Simulation summary

According to mBJ, Mg$_{2}$CoO$_{4}$ [Fd-3m] has a largest local spin magnetic moment μ$_{spin}$ of 3.215 μ_B.

According to LDA+U, a sheet of CdMnCl4 [C2/m] (1 layer) has a largest local spin magnetic moment μ$_{spin}$ of 4.573 μ_B.

At the vdW-DF-cx level, a freestanding sheet of MnBi$_{2}$Te$_{4}$ [R-3m] (layer count 2) shows a largest local spin magnetic moment μ$_{spin}$ of 4.333 μ_B.

According to HSE, manganese monotelluride [P6$_{3}$/mmc] has a largest local spin magnetic moment μ$_{spin}$ of 3.885 μ_B. When MnTe (NiAs type, P63/mmc) is measured, the ordered moment is 5 μB (for Mn).

According to HSE, the neutral As self-interstitial in InGaAsSb [Pmm2] (periodic cell with 32 atoms) has a largest local spin magnetic moment μ$_{spin}$ of 0.085 μ_B.

According to r²SCAN+rVV10, Suzuki-type Na$_{6}$MnCl$_{8}$ has a largest local spin magnetic moment μ$_{spin}$ of 4.466 μ_B.

At the GGA-PBE level, MnSnCl$_{6}$ [R3] shows a largest local spin magnetic moment μ$_{spin}$ of 4.351 μ_B.

At the r²SCAN+rVV10 level, europium hexaboride(110) [Pm-3m] (8.8 Å slab) shows a largest local spin magnetic moment μ$_{spin}$ of 6.709 μ_B.

According to r²SCAN+D3(BJ)-ATM, F substituting for O (4-fold site) in HfTiZr2O8 [Fmm2] (1 in 16) (remark: doubtful: differences from other cells or methods may come from unequal k-meshes, smearings or other settings) has a largest local spin magnetic moment μ$_{spin}$ of 0.652 μ_B.

At the RPBE level, VPtSi(110) [F-43m] (4.1 Å slab) shows a largest local spin magnetic moment μ$_{spin}$ of 1.402 μ_B.

At the LDA level, FeCo [Pm-3m] shows a largest local spin magnetic moment μ$_{spin}$ of 2.609 μ_B. Experimentally, it has an ordered moment of 2.9 μB (for Fe, ordered alloy, neutron diffraction and magnetometer).

According to GGA-PBE, a neutral H interstitial in Mg4AlNbO8 [I-4] (28-atom cell) (remark: doubtful) has a largest local spin magnetic moment μ$_{spin}$ of 0.606 μ_B.

According to LDA, a neutral Mo-on-Se antisite defect in MoSeTe [P-6m2] (periodic cell with 24 atoms) has a largest local spin magnetic moment μ$_{spin}$ of 1.254 μ_B.

According to GGA-PBE, Na$_{4}$IrO$_{4}$(001) [I4/m] (4.8 Å slab) (remark: doubtful) has a largest local spin magnetic moment μ$_{spin}$ of 1.655 μ_B.

At the PBEsol+U level, a sheet of VCrO2Cl2 [Pmm2] (2 layers) shows a largest local spin magnetic moment μ$_{spin}$ of 2.570 μ_B.

According to GGA-PBE, LiCrPBr [P3m1] has a largest local spin magnetic moment μ$_{spin}$ of 3.407 μ_B.

At the GGA-PBEsol level, TiBrCl [P4/nmm] shows a largest local spin magnetic moment μ$_{spin}$ of 1.794 μ_B.

According to r²SCAN, FeScO$_{3}$ [R32] has a largest local spin magnetic moment μ$_{spin}$ of 3.784 μ_B. Experiment gives FeScO3 (R3c) an ordered moment of 3.71 μB (for Fe, roughly, at 5 K).

According to LDA, a freestanding sheet of chromium thiobromide [Pmmn] (1 monolayer) has a largest local spin magnetic moment μ$_{spin}$ of 3.203 μ_B.

At the LDA level, cobalt gallate [I4$_{1}$/amd] shows a largest local spin magnetic moment μ$_{spin}$ of 2.607 μ_B.

According to GGA-PBE, Rb$_{4}$MoS$_{4}$ [P-43m] has a largest local spin magnetic moment μ$_{spin}$ of 1.603 μ_B.

At the GGA-PBEsol level, chromium(III) tantalate(010) [Cmmm] (6.6 Å slab) shows a largest local spin magnetic moment μ$_{spin}$ of 2.764 μ_B.

At the HSE level, trirutile cobalt(II) tantalate(001) (9.0 Å slab) shows a largest local spin magnetic moment μ$_{spin}$ of 2.716 μ_B.

At the GGA-PBEsol level, NaCrSe$_{2}$ [R-3m] shows a largest local spin magnetic moment μ$_{spin}$ of 2.967 μ_B. Experimentally, it has an ordered moment of 2.3 μB (for Cr, neutron diffraction).

According to GGA-PBEsol, a neutral missing Ge atom in alpha-quartz germanium(IV) oxide [P3$_{2}$21] (periodic cell with 27 atoms) (remark: doubtful) has a largest local spin magnetic moment μ$_{spin}$ of 0.618 μ_B.

According to GGA-PBE, LaMnAs(100) [P4/nmm] (4.0 Å slab) has a largest local spin magnetic moment μ$_{spin}$ of 1.190 μ_B.

According to r²SCAN, a neutral missing Bi atom in Na$_{3}$BiO$_{4}$ [P2/c] (periodic cell with 32 atoms) (remark: doubtful) has a largest local spin magnetic moment μ$_{spin}$ of 0.822 μ_B.

According to GGA-PBEsol, potassium chromite [C2/m] has a largest local spin magnetic moment μ$_{spin}$ of 3.026 μ_B.

At the vdW-DF-C09 level, the (11-20) surface of AuCrO2 [R-3m] (6.1 Å film) shows a largest local spin magnetic moment μ$_{spin}$ of 2.864 μ_B.

At the r²SCAN level, HfTiV$_{2}$O$_{8}$ [Immm] shows a largest local spin magnetic moment μ$_{spin}$ of 1.029 μ_B.

According to GGA-PBE, a neutral missing N atom (next to 3 Si) in Ge$_{3}$Si$_{3}$N$_{8}$ [P-6] (periodic cell with 28 atoms) has a largest local spin magnetic moment μ$_{spin}$ of 0.047 μ_B.

At the TASK level, a B substitutional on Si (site 2 of 2) in GeSi$_{2}$N$_{4}$ [Cc] (1 of 8 replaced) shows a largest local spin magnetic moment μ$_{spin}$ of 0.061 μ_B.